{"compound": "GaIn5P3Sb3", "space_group": "#25", "method": "SCAN0", "calculated Eg [eV]": 1.0}
{"compound": "Co5Te8", "space_group": "#12", "method": "PET-OMat-S (machine-learned potential)", "volume [Å^3/atom]": 21}
{"compound": "Ti3TaSiC2", "space_group": "#63", "method": "PET-MAD-S 1.6 (machine-learned potential)", "frequency of the lowest Γ-point optical mode (negative values denote imaginary frequencies) [cm-1]": 105.7}
{"compound": "In5La4O13", "space_group": "#55", "method": "PBEsol", "volume [Å^3/atom]": 14}
{"compound": "Mo2W2SSe7", "space_group": "#156", "method": "rev-vdW-DF2", "volume [Å^3/atom]": 20}
{"compound": "InAg2Gd", "space_group": "#225", "system": "under +2.25% shear between [110] and [001]", "method": "HISS", "electronic DOS in a window of about ±0.2 eV centered on the Fermi energy [states/eV per atom]": 0.259, "spin polarization near EF [%]": -13.52, "max. atomic spin moment ms [μ_B]": 7.114}
{"compound": "HfAg2MgSe4", "space_group": "#82", "method": "PET-OMat-S (machine-learned potential)", "frequency of the lowest Γ-point optical mode (negative values denote imaginary frequencies) [cm-1]": 26.96}
{"compound": "Ga3LaMg4", "space_group": "#123", "method": "vdW-DF-C09", "volume [Å^3/atom]": 22}
{"compound": "rhombohedral P", "system": "biaxially strained by -3% in the (0001) plane", "method": "rev-vdW-DF2", "electronic DOS in a window of about ±0.2 eV centered on the Fermi energy [states/eV per atom]": 0.190, "mean Fermi velocity ⟨vF⟩ [10⁵ m/s]": 7.524, "strain energy [meV/atom]": 17.40, "half-trace of the in-plane stress tensor (compression negative) [GPa]": -5.895}
{"compound": "TiZrSr2O6", "space_group": "#123", "method": "GW (G₀W₀@r²SCAN)", "threshold energy for strong absorption (10 per micrometer) [eV]": 4.856, "reflectivity R(λ = 589 nm) [%]": 12.55, "index of refraction at 589 nm": 2.097, "optical constant k at λ = 589 nm": 0.000, "index of refraction at 193 nm": 1.944, "optical constant k at λ = 193 nm": 0.816}
{"compound": "powellite (MoCaO4)", "method": "GW (G₀W₀@PBE)", "calculated smallest direct gap [eV]": 5.598, "experimental value": "band gap = 4.76 eV (single crystal, optical absorption edge)"}
{"compound": "Ga4CuIr3La2", "space_group": "#115", "system": "biaxially strained by -1% in the (110) plane", "method": "optPBE-vdW", "electronic DOS in a window of about ±0.2 eV centered on the Fermi energy [states/eV per atom]": 0.715}
{"compound": "C6H6O4", "space_group": "P21", "method": "r²SCAN+D3(BJ)", "remark": "doubtful: the cell isn't fully relaxed", "electron effective mass m* [m₀]": 2.42}
{"compound": "Pt2Ni3Al5", "space_group": "P2/m", "system": "+1.2% uniaxial strain along [001]", "method": "r2SCAN", "a [angstrom]": 6.505, "b [angstrom]": 2.971, "lattice parameter c [angstrom]": 6.648, "crystallographic density Dx [g cm⁻³]": 9.064, "mean nearest-neighbour (NN) spacing [angstrom]": 2.516, "shortest Pt–neighbor distance in the first coordination shell [angstrom]": 2.580}
{"compound": "tetragonal PbTiO3", "space_group": "P4mm", "system": "+1.5% shear strain between [110] and [001]", "method": "PBEsol", "remark": "doubtful: it relaxed to a cell whose proportions differ from the given one's by over 8%", "calculated Eg [eV]": 1.7}
{"compound": "GaAlFe6Si4", "space_group": "#191", "method": "PET-OMat-S (machine-learned potential)", "formation energy [eV/atom]": -0.3}
{"compound": "CdNiPtTi", "space_group": "#119", "method": "SevenNet-0 (machine-learned potential)", "remark": "doubtful: it relaxed to a cell whose proportions differ from the given one's by over 8%; without LO-TO splitting", "maximum zone-center phonon frequency (no LO-TO splitting) [cm-1]": 162}
{"compound": "HfSnBr6", "space_group": "#12", "method": "SCAN", "remark": "doubtful", "harmonic average of the effective mass of holes over crystal directions [m₀]": 0.449}
{"compound": "C7H6ClNO4S", "space_group": "#2", "system": "uniaxially strained by -1% along [001]", "method": "HSE06+D3(BJ)", "remark": "doubtful: the cell may not be fully relaxed", "calculated Eg [eV]": 3.6}
{"compound": "CuLiPb2S2F2", "space_group": "#115", "system": "biaxially strained by -2.4% in the (001) plane", "method": "HSE06", "electron effective mass m* [m₀]": 0.38}
{"compound": "GaCdPt4Y2", "space_group": "#164", "method": "LDA (VWN)", "electronic DOS in a window of about ±0.2 eV centered on the Fermi energy [states/eV per atom]": 0.435}
{"compound": "Pb3S2Te", "space_group": "#15", "method": "AM05", "calculated Eg [eV]": 0.5}
{"compound": "AlCdAuTe3", "space_group": "#8", "method": "HSE06", "calculated Eg [eV]": 0.7}
{"compound": "C3H5AuClN", "space_group": "#11", "method": "rVV10", "formation energy [eV/atom]": -0.2}